First-principles data

When RuWO5 in Amm2 is calculated with rMGGAC, the density of states within about 0.2 eV of the Fermi level is 0.233 states/eV per atom. We ran r²SCAN+D3(BJ) on C11H12FIN4O3 in #1 (at 1 GPa) and found that its lattice constant a is 5.349 Å, its lattice constant c is 8.944 Å, its density is 2.208 g/cm³, its mean distance to the nearest neighbour is 1.177 Å, its shortest distance from C to its first shell of neighbours is 1.074 Å and its longest distance from C to its first shell of neighbours is 1.430 Å. Measurements on C11H12FIN4O3 (P1) find a = 5.26, b = 7.157, c = 9.013 Å (single crystal, 293 K, single-crystal X-ray diffraction, on the paper's own axes).